{"formula": "1T-platinum diselenide", "xc": "r2SCAN+rVV10", "remark": "doubtful: it relaxed to a cell whose proportions differ from the given one's by over 8%", "cell volume per atom [Å^3/atom]": 21.3, "observed": "volume 20.18 Å³/atom (diffraction)"}
{"formula": "O4SnZn3", "sg": "Cm", "xc": "GGA-PBEsol", "crystallographic density D_x [g/cc]": 6.026, "avg. NN distance r_NN [Å]": 1.992, "a-axis lattice constant [Å]": 12.24, "b-axis length [Å]": 3.353, "cell parameter along the c axis [Å]": 5.509, "conventional unit cell angle β [deg]": 112.5}
{"formula": "CGeSi6", "sg": "P3m1", "xc": "GFN1-xTB (tight binding)", "cell volume per atom [Å^3/atom]": 19.5}
{"formula": "C15 Ir2Y", "case": "+0.5% biaxial strain in the (001) plane", "xc": "GGA-PBE", "electronic density of states near the Fermi level (within about 0.2 eV) [states/eV per atom]": 0.608}
{"formula": "Co4N (tetracobalt nitride)", "sg": "Pm-3m", "xc": "r²SCAN", "magnetic moment per atom [μB per atom]": 1.35}
{"formula": "AuBi3", "sg": "P4/mmm", "case": "at 4 GPa", "xc": "PBE+D3(BJ)", "calculated electronic band gap [eV]": 0.00}
{"formula": "CuAu-I AlAs2Ga", "case": "+3% biaxial strain in the (110) plane, other dimensions held", "xc": "GFN1-xTB (tight binding)", "strain energy [meV/atom]": 15.37, "mean in-plane stress σ_∥ (positive = tensile) [GPa]": 3.304}
{"formula": "HgZn3Se2Te2", "sg": "P3m1", "case": "+1.5% biaxial strain in the (0001) plane", "xc": "HSE06+D3(BJ)", "calculated direct band gap [eV]": 0.481}
{"formula": "Na4SSe", "sg": "P4/mmm", "case": "+2% biaxial strain in the (001) plane", "xc": "GGA-PBEsol", "remark": "without LO-TO splitting", "highest-frequency Γ mode without LO–TO splitting [cm⁻¹]": 236}
{"formula": "Al4MgO8Zn", "sg": "F-43m", "xc": "SevenNet-l3i5 (machine-learned potential)", "polycrystalline longitudinal sound velocity [km s⁻¹]": 8.893, "transverse sound velocity v_t of the polycrystalline aggregate [km s⁻¹]": 4.885, "Debye temperature derived from elastic moduli [K]": 758.8}
{"formula": "PbZn3Se2Te2", "sg": "Cm", "case": "+2.4% biaxial strain in the (010) plane", "xc": "HSE06@PBE", "calculated direct band gap [eV]": 1.814}
{"formula": "Al2NP", "sg": "P3m1", "case": "+1% biaxial strain in the (0001) plane", "xc": "r²SCAN", "cell volume per atom [Å^3/atom]": 15.2}
{"formula": "GeSiO4", "sg": "Cmmm", "xc": "PET-OMat-S+D3(BJ) (machine-learned potential)", "remark": "without LO-TO splitting", "highest-frequency Γ mode without LO–TO splitting [cm⁻¹]": 862}
{"formula": "YIn2AlO6", "sg": "R3", "xc": "GGA-PBE", "electron effective mass [m_0]": 0.31}
{"formula": "Mo4S3Se4Te", "sg": "Cm", "xc": "PBE+D3(BJ)", "remark": "doubtful", "electron effective mass [m_0]": 0.58}
{"formula": "Hg5SSe4", "sg": "R3m", "xc": "PET-MAD-S 1.6 (machine-learned potential)", "cell volume per atom [Å^3/atom]": 29.0}